DFT results

1. In3NPAs (P3m1), pressure: 4 GPa: SCAN calculated band gap Eg 0.00 eV
2. MgBaAsF (P4/nmm), at the lattice parameters of BaMgPF: WC calculated band gap Eg 1.48 eV
3. C2BiSbO6 (R3m): DFT (LDA) calculated band gap Eg 1.55 eV
4. SnRbP (R3m), at the lattice parameters of KSnP: DFT-HSE06 calculated band gap Eg 1.39 eV
5. TaPt (Cmcm), -3% biaxial strain in the (010) plane: DFT-HSE06 calculated band gap Eg 0.00 eV; vs observed: unstrained TaPt (phase not stated): band gap 0 eV (a metal, no gap)
6. CsRb2AsF6 (R3), on the lattice of CsRb2SbF6: CAM-B3LYP calculated band gap Eg 9.10 eV
7. Zn3Au2Y (P6/mmm): HISS calculated band gap Eg 0.00 eV
8. Ag5Hf (P4/mmm): HISS calculated band gap Eg 0.00 eV
9. Be2FrBO3F2 (R32), (0001)-plane biaxial strain: +2%: BEEF-vdW calculated band gap Eg 5.51 eV
10. HfGeS (P4/nmm): DFT-r2SCAN calculated band gap Eg 0.00 eV
11. AlInPSb (R3m): SCAN calculated band gap Eg 0.00 eV
12. InPd2Gd (Fm-3m), +2% biaxial strain in (001), no Poisson relaxation: DFT-HSE06 calculated band gap Eg 0.00 eV
13. Cu2BaSiS4 (I-42m): DFT-PBEsol calculated band gap Eg 1.15 eV
14. Hg2Pb2SSeTe2 (Cmm2): DFT-r2SCAN calculated band gap Eg 0.18 eV
15. SrCaCd2 (Fm-3m): optPBE-vdW calculated band gap Eg 0.00 eV
16. Sn6STe5 (P-3m1), at the lattice parameters of Pb6STe5: HISS+SOC calculated band gap Eg 0.27 eV
17. Zn2MgN2 (P-3m1), +2% biaxial strain in (0001), no Poisson relaxation: sX-LDA calculated band gap Eg 1.07 eV
18. ZnFe6Ge (P4/mmm), (001)-plane biaxial strain: +0.8%: PBEsol+DMFT calculated band gap Eg 0.00 eV
19. SnZrBa2O6 (Fm-3m): optPBE-vdW calculated band gap Eg 3.76 eV; vs observed: BaZr0.5Sn0.5O3 (alloy, Pm-3m): band gap 4.2 eV (UV-vis diffuse reflectance at room temperature)
20. SnHgK2Se4 (I-42m), (001)-plane biaxial strain: +3%: DFT-HSE06 calculated band gap Eg 2.45 eV; vs observed: unstrained SnHgK2Se4 (tetragonal): band gap 2.01 eV
21. Al3GaPAs3 (R3m): DFT-r2SCAN calculated band gap Eg 1.74 eV
22. B2AsP (Pmc21): r2SCANh calculated band gap Eg 1.51 eV
23. CoNi3Nb2 (R-3m): HSE03 calculated band gap Eg 0.00 eV
24. KNaRbIrH6 (F-43m): DFT-HSE06 calculated band gap Eg 4.91 eV
25. AlGa3AsSb3 (Pmm2), +2.4% biaxial strain in (100), no Poisson relaxation: DFT (LDA) calculated band gap Eg 0.00 eV
26. Cd3SnSSe3 (R3m), at the lattice parameters of SnGe3SSe3: DFT-HSE06 calculated band gap Eg 0.00 eV
27. BaTeF6 (C2/m): rev-vdW-DF2 calculated band gap Eg 4.33 eV
28. Mg3CdSe4 (P-43m): DFT-PBEsol calculated band gap Eg 1.93 eV
29. CuGaSTe (P-3m1): HSE06+D3(BJ) calculated band gap Eg 0.00 eV
30. Al8As7Sb (P-4m2): DFT (LDA) calculated band gap Eg 0.96 eV
31. Pb5Se7 (C2/m): DFT-HSE06 calculated band gap Eg 0.00 eV
32. Pt2HfSe5Te (Cm): HSE06+D3(BJ) calculated band gap Eg 0.62 eV